{"formula": "PbZnSSe", "sg": "P3m1", "xc": "MACE-MPA-0+D3(BJ) (machine-learned potential)", "volume [Å³/atom]": 25.2}
{"formula": "IrPt3Si4", "sg": "Pm", "xc": "MACE-MPA-0 (machine-learned potential)", "volume [Å³/atom]": 15.0}
{"formula": "Sc2GaN3", "sg": "Immm", "case": "+3.6% uniaxial strain along [100]", "xc": "DFT-LDA", "volume [Å³/atom]": 10.7}
{"formula": "Sb2FeGaO6", "sg": "R3", "case": "-4.5% biaxial strain in the (0001) plane", "xc": "DFT (PBE)", "volume [Å³/atom]": 12.3}
{"formula": "Sn5Se4Te", "sg": "C2/m", "case": "at 0.5 GPa", "xc": "CHGNet 0.3.0 (machine-learned potential)", "volume [Å³/atom]": 28.4}
{"formula": "K2BaMgP2O8", "sg": "P-3m1", "case": "-1% biaxial strain in the (0001) plane", "xc": "DFT (PBEsol)", "volume [Å³/atom]": 12.9}
{"formula": "SiGe", "sg": "R-3m", "case": "+2% biaxial strain in the (0001) plane", "xc": "Tersoff (force field)", "volume [Å³/atom]": 21.9}
{"formula": "TiNbO4", "sg": "I-4m2", "case": "+2.4% biaxial strain in the (001) plane", "xc": "CHGNet 0.3.0 (machine-learned potential)", "volume [Å³/atom]": 12.7}
{"formula": "IrCu", "sg": "P-6m2", "case": "+1.5% biaxial strain in the (0001) plane", "xc": "r2SCAN meta-GGA", "volume [Å³/atom]": 13.5}
{"formula": "WO3", "sg": "P4/nmm", "case": "+2.25% uniaxial strain along [001]", "xc": "PET-OMat-S (machine-learned potential)", "volume [Å³/atom]": 14.5, "lab value": "unstrained WO3 (P4/nmm): volume = 13.83 Å³/atom (diffraction)"}
{"formula": "Ag2In", "sg": "Pmm2", "xc": "PET-OMAD-S (machine-learned potential)", "volume [Å³/atom]": 18.8}
{"formula": "Ga3AlPAs3", "sg": "R3m", "case": "-1% biaxial strain in the (0001) plane", "xc": "PET-MAD-S 1.6+D3(BJ) (machine-learned potential)", "volume [Å³/atom]": 21.5}
{"formula": "In4AlNP4", "sg": "R3m", "xc": "PET-OMat-S (machine-learned potential)", "volume [Å³/atom]": 23.2}
{"formula": "Nb3Cu", "sg": "Pm-3m", "xc": "PET-OMat-S (machine-learned potential)", "volume [Å³/atom]": 16.9}
{"formula": "PtNi3SiGe3", "sg": "Pm", "xc": "SevenNet-l3i5 (machine-learned potential)", "volume [Å³/atom]": 14.1}
{"formula": "InGa2AlO6", "sg": "R3", "case": "R3 order with 50% unlike pairs", "xc": "DFT (PBE)", "volume [Å³/atom]": 10.4}
{"formula": "berndtite (tin(IV) sulfide)", "sg": "P-3m1", "case": "-2.4% biaxial strain in the (0001) plane", "xc": "r2SCAN+D3(BJ)", "volume [Å³/atom]": 22.2}
{"formula": "PbZnS2", "sg": "P-6m2", "xc": "DFT-LDA", "volume [Å³/atom]": 25.2}
{"formula": "TiW", "sg": "Cmmm", "case": "-3% uniaxial strain along [010]", "xc": "DFT (PBE)", "volume [Å³/atom]": 16.0}
{"formula": "TaSn2S6", "sg": "P-3m1", "xc": "rVV10", "volume [Å³/atom]": 22.4}
{"formula": "8H-zinc(II) sulfide", "sg": "P63mc", "case": "+2% biaxial strain in the (0001) plane", "xc": "Stillinger-Weber (force field)", "volume [Å³/atom]": 20.1, "lab value": "unstrained ZnS (8-layer polytype, P63mc): volume = 19.71 Å³/atom (diffraction)"}
{"formula": "Co2Pd", "sg": "P-3m1", "xc": "r2SCAN meta-GGA", "volume [Å³/atom]": 12.4}
{"formula": "Nb2WMo3", "sg": "Cmm2", "case": "-3% biaxial strain in the (001) plane", "xc": "DFT (PBE)", "volume [Å³/atom]": 16.0}
{"formula": "HgCd2S2Se", "sg": "P3m1", "xc": "DFT (PBE)", "volume [Å³/atom]": 27.6}